Na2Mg2(C2O4)3·2H2O (P21/c): calculated and measured properties

Volume: calculated: r²SCAN+rVV10 10.83 Å³/atom | expt.: 11.31 Å³/atom (290 K, diffraction)